{"formula": "Ba₂NbTiO₆", "sg": "#123", "case": "neutral Ba vacancy, supercell of 30 atoms", "xc": "DFT (PBEsol)", "density of states within about 0.4 eV of the Fermi energy [states/eV per atom]": 0.116}
{"formula": "beta-Sb₂Te₃", "xc": "DFT (PBEsol)", "density of states within about 0.4 eV of the Fermi energy [states/eV per atom]": 0.575}
{"formula": "CoCuSi₄", "sg": "#166", "case": "neutral Cu vacancy, supercell of 24 atoms", "xc": "r2SCAN+rVV10", "density of states within about 0.4 eV of the Fermi energy [states/eV per atom]": 0.264}
{"formula": "β-Co", "xc": "MS2", "density of states within about 0.4 eV of the Fermi energy [states/eV per atom]": 0.625, "DOS spin polarization near EF [%]": -53.19, "maximum atom-resolved spin moment [μB]": 1.779, "experiment": "Co (cubic close-packed (fcc), nanocrystalline, Fm-3m): ordered moment = 1.8 μB (film, 21.6 nm, for Co, 300 K, SQUID magnetometry)"}
{"formula": "Pd₂Si", "sg": "#157", "case": "neutral Pd antisite on the Si site (site 1 of 2), supercell of 27 atoms", "xc": "r2SCAN meta-GGA", "density of states within about 0.4 eV of the Fermi energy [states/eV per atom]": 0.321}
{"formula": "antiperovskite Mn₃AgN", "xc": "DFT (PBE)", "remark": "doubtful", "density of states within about 0.4 eV of the Fermi energy [states/eV per atom]": 0.531}
{"formula": "SrPtAs", "sg": "P63/mmc", "case": "Ca substituting for Sr, 25% Ca", "xc": "r2SCAN meta-GGA", "remark": "doubtful", "density of states within about 0.4 eV of the Fermi energy [states/eV per atom]": 0.517}
{"formula": "Ru₂ZnSi", "sg": "#123", "case": "Fe-on-Ru substitution, 25% Fe doping", "xc": "r2SCAN meta-GGA", "density of states within about 0.4 eV of the Fermi energy [states/eV per atom]": 0.541, "DOS spin polarization near EF [%]": -42.24, "cell spin magnetic moment [μB]": 2.567, "maximum atom-resolved spin moment [μB]": 2.290}